DFT results

[r2SCAN+rVV10] BaSb2O6 (P-31m) (remark: without LO-TO splitting): highest zone-center phonon = 665 cm⁻¹
[r2SCAN+rVV10] CsLiTiSe3 (Cmc21) (remark: without LO-TO splitting): highest zone-center phonon = 452 cm⁻¹
[r2SCAN+rVV10] Cd2Os(CN)6 (P-31m) (remark: without LO-TO splitting): highest zone-center phonon = 2170 cm⁻¹
[r2SCAN+D4] BN (Amm2) (remark: without LO-TO splitting): highest zone-center phonon = 1308 cm⁻¹; vs experimental value: BN (hexagonal, AA' stacking, P63/mmc): highest zone-centre phonon 1366 cm⁻¹ (Raman spectroscopy)
[r2SCAN meta-GGA] KLuS2 (R-3m) (remark: without LO-TO splitting): highest zone-center phonon = 286 cm⁻¹; vs experimental value: highest zone-centre phonon 287 cm⁻¹ (single crystal, 300 K, Raman)
[r2SCAN+rVV10] BaGeF6 (R-3m) (remark: without LO-TO splitting): highest zone-center phonon = 633 cm⁻¹
[r2SCAN meta-GGA] Hf2(CN2)N2 (P-3m1) (remark: without LO-TO splitting): highest zone-center phonon = 2112 cm⁻¹
[r2SCAN meta-GGA] wulfenite (PbMoO4) (I41/a) (remark: without LO-TO splitting): highest zone-center phonon = 884 cm⁻¹; vs experimental value: highest zone-centre phonon 866 cm⁻¹ (powder, Raman)
[r2SCAN meta-GGA] Ca2WO5 (Pna21) (remark: without LO-TO splitting): highest zone-center phonon = 875 cm⁻¹
[HSE06 hybrid DFT] Cs2RbYF6 (Fm-3m) (remark: without LO-TO splitting): highest zone-center phonon = 482 cm⁻¹
[r2SCAN+rVV10] BeBrCl (Cmmm) (remark: without LO-TO splitting): highest zone-center phonon = 604 cm⁻¹
[r2SCAN meta-GGA] Ca3Tb2Si3O12 (Ia-3d) (remark: without LO-TO splitting): highest zone-center phonon = 977 cm⁻¹
[r2SCAN meta-GGA] AlTaO4 (C2/m) (remark: without LO-TO splitting): highest zone-center phonon = 954 cm⁻¹
[HSE06 hybrid DFT] NaAuTe (Cmcm) (remark: without LO-TO splitting): highest zone-center phonon = 191 cm⁻¹
[r2SCAN+rVV10] RuAsP (P2/m) (remark: without LO-TO splitting): highest zone-center phonon = 449 cm⁻¹
[r2SCAN meta-GGA] GaGeSiAs (R3m) (remark: without LO-TO splitting): highest zone-center phonon = 401 cm⁻¹
[r2SCAN meta-GGA] KAg3S2 (P-3m1) (remark: without LO-TO splitting): highest zone-center phonon = 353 cm⁻¹
[r2SCAN+rVV10] Rb2PdI6 (I4/mmm) (remark: without LO-TO splitting): highest zone-center phonon = 209 cm⁻¹
[r2SCAN+rVV10] Zn2(NH2)F3 (Cm) (remark: without LO-TO splitting): highest zone-center phonon = 3530 cm⁻¹
[r2SCAN+rVV10] YCuS2 (P21/c) (remark: without LO-TO splitting): highest zone-center phonon = 327 cm⁻¹
[r2SCAN meta-GGA] K2NaBP2 (Ibam) (remark: without LO-TO splitting): highest zone-center phonon = 607 cm⁻¹
[r2SCAN+rVV10] Sb2SiO5 (C2/c) (remark: without LO-TO splitting): highest zone-center phonon = 1040 cm⁻¹
[r2SCAN+rVV10] CsHgBr3 (P3121) (remark: without LO-TO splitting): highest zone-center phonon = 214 cm⁻¹
[r2SCAN+rVV10] BaLaAgCl6 (P3) (remark: without LO-TO splitting): highest zone-center phonon = 236 cm⁻¹